Calculated properties

hexagonal intermetallic Ru<sub>3</sub>Ir (space group P6<sub>3</sub>/mmc, No. 194) by DFT (PBEsol) → calculated E<sub>gap</sub> 0.00 eV
orthorhombic Ta<sub>3</sub>NbN<sub>4</sub> (tantalum niobium nitride) (space group Pmm2, No. 25) by AM05 (remark: doubtful: it includes the strain energy of another functional's geometry) → formation energy per atom -1.24 eV/atom
1T-palladium ditelluride, [11-20] axis strained uniaxially by -1% by MS1 → atomic volume 23.9 Å3/atom [measured: unstrained PdTe2 (P-3m1): volume = 23.90 Å³/atom (113 K, diffraction)]
Ni2Ta4S7O5 (space group Amm2) by DFT (r2SCAN) (remark: doubtful) → degree of spin polarisation around E<sub>F</sub> 12.62 %
orthorhombic Be1 S1 Se2 Zn2 (space group Imm2, No. 44) by PET-OMat-S+D3(BJ) (machine-learned potential) → compression modulus 73 GPa
orthorhombic C1 Hf2 N3 Zr2 (space group Pmmm, No. 47) by DFT (PBEsol) → formation energy per atom -1.75 eV/atom
triclinic As2 O1 S2 (space group P1, No. 1) by r2SCAN+D3(BJ) → formation energy per atom -0.53 eV/atom
tetragonal intermetallic Pd<sub>4</sub>Zn<sub>3</sub>Al (space group I4/mmm, No. 139) by DFT (PBEsol) → density of states within about 0.2 eV of the Fermi energy 0.338 states/eV per atom, elastic stiffness c11 275.4 GPa, elastic stiffness c12 79.50 GPa, elastic stiffness c13 143.8 GPa, elastic stiffness c33 228.9 GPa, elastic stiffness c44 83.34 GPa
trigonal BeZnTe<sub>2</sub> (beryllium zinc telluride) (space group P3m1, No. 156), under biaxial strain of -1.5% in the (0001) plane by r2SCAN+D3(BJ) → calculated smallest direct gap 2.403 eV
tetragonal CaPtCuSi<sub>2</sub> (calcium platinum copper silicide) (space group I-4m2, No. 119) by DFT (PBEsol) → atomic volume 16.5 Å3/atom
Co4GaAlSn2 (space group Pmmm) by HSE12s → net magnetic moment μ 0.97 μB per atom
BaHOBr (space group P63mc), on the lattice of SrHOBr by hybrid DFT (HSE06) → calculated E<sub>gap</sub> 6.31 eV
tetragonal intermetallic VMo<sub>5</sub>Al<sub>2</sub> (space group P-4m2, No. 115) by DFT (r2SCAN) → atomic volume 14.9 Å3/atom
HfMo2CN2 (space group I4mm) by DFT (r2SCAN) → mass density 10.30 g/cm³, mean distance to the closest neighbouring atom 2.118 Å, a-axis lattice constant 3.078 Å, lattice constant c 13.97 Å, average nearest-neighbor distance at the 6-coordinate Mo site 2.268 Å
orthorhombic intermetallic YScAg<sub>4</sub> (space group Cmmm, No. 65) by DFT (r2SCAN) → ρ(300 K) 12.1 μΩ cm
tetragonal PtRuNi<sub>2</sub>Si<sub>2</sub> (platinum ruthenium nickel silicide) (space group P4mm, No. 99) by hybrid DFT (HSE06) → calculated E<sub>gap</sub> 0.00 eV
triclinic FeTiF<sub>6</sub> (iron titanium fluoride) (space group P-1, No. 2), at the lattice parameters of MnTiF<sub>6</sub> by PBEsol+DMFT → long-time d-shell moment in the paramagnet (maximum over sites) 3.890 μ_B, largest instantaneous d-shell magnetic moment 3.904 μ_B
tetragonal Ag2 Li1 S4 Sb1 (space group I-4, No. 82) by mBJ → CBM effective mass 0.42 m_0
orthorhombic Al2 As3 Ga2 Sb1 (space group Cmm2, No. 35) by r2SCANh → calculated E<sub>gap</sub> 1.26 eV
TaTi3Si8 (space group C222) by DFT (r2SCAN) → mass density 5.405 g/cm³, mean distance to the closest neighbouring atom 2.530 Å, a-axis lattice constant 8.250 Å, b 8.544 Å, lattice constant c 4.788 Å, average distance between Ti and its 10 nearest neighbours 2.672 Å
monoclinic HfSnSe<sub>4</sub> (hafnium tin selenide) (space group P2/m, No. 10) by r2SCAN+D3(BJ) → atomic volume 26.0 Å3/atom
GePbN2O (space group Cm) by AFQMC → cohesion energy 3.954 eV/atom
orthorhombic intermetallic TaW<sub>3</sub>Nb<sub>2</sub> (space group Cmm2, No. 35), at the lattice parameters of TaW<sub>3</sub>Mo<sub>2</sub> by HISS → calculated E<sub>gap</sub> 0.00 eV
hexagonal CaIrB (calcium iridium boride) (space group P-6m2, No. 187) by DFT (PBEsol) → density of states within about 0.2 eV of the Fermi energy 0.338 states/eV per atom, Fermi velocity averaged over the Fermi surface 5.512 10⁵ m/s, G<sub>VRH</sub> 42.16 GPa, modulus of elasticity (Hill average) 113.6 GPa, elastic stiffness c11 241.2 GPa, elastic stiffness c12 167.7 GPa
tetragonal intermetallic NbIr<sub>5</sub>Al<sub>4</sub> (space group P4/mmm, No. 123) by DFT (PBEsol) → density of states within about 0.2 eV of the Fermi energy 0.202 states/eV per atom, G<sub>VRH</sub> 139.4 GPa, modulus of elasticity (Hill average) 354.1 GPa, elastic stiffness c11 452.6 GPa, elastic stiffness c12 140.2 GPa, elastic stiffness c13 180.9 GPa
tetragonal Mn<sub>2</sub>C (manganese carbide) (space group I4/mcm, No. 140), at the lattice parameters of Mn<sub>2</sub>B by rSCAN → density of states within about 0.2 eV of the Fermi energy 0.817 states/eV per atom, degree of spin polarisation around E<sub>F</sub> 44.15 %, largest on-site spin moment 2.050 μ_B
triclinic As10 P2 Ru3 (space group P-1, No. 2) by hybrid DFT (HSE06) → calculated E<sub>gap</sub> 1.22 eV
monoclinic Bi1 S1 Sb1 Se1 Te1 (space group Cm, No. 8) by PET-OMat-S+D3(BJ) (machine-learned potential) → lowest q = 0 optical phonon frequency ν<sub>opt</sub> (minus sign if imaginary) 42.13 cm-1
KNaCaSn (space group F-43m) by PBEsol on HSE06 bands+SOC → directionally averaged electron mobility at 300 K 170.7 cm2/V·s, orientation-averaged mobility of holes at 300 K 37.26 cm2/V·s
triclinic YSc<sub>5</sub>WO<sub>12</sub> (yttrium scandium tungsten oxide) (space group P1, No. 1) by DD-r2SCANH → calculated E<sub>gap</sub> 5.41 eV
rhombohedral intermetallic Na<sub>4</sub>BaBi<sub>2</sub> (space group R-3m, No. 166) by DFT (PBEsol) → compression modulus 22 GPa
orthorhombic As2 Ga4 P1 Sb1 (space group Pmm2, No. 25) by DFT (r2SCAN) (remark: without LO-TO splitting) → ω<sub>max</sub>(Γ) 354 cm-1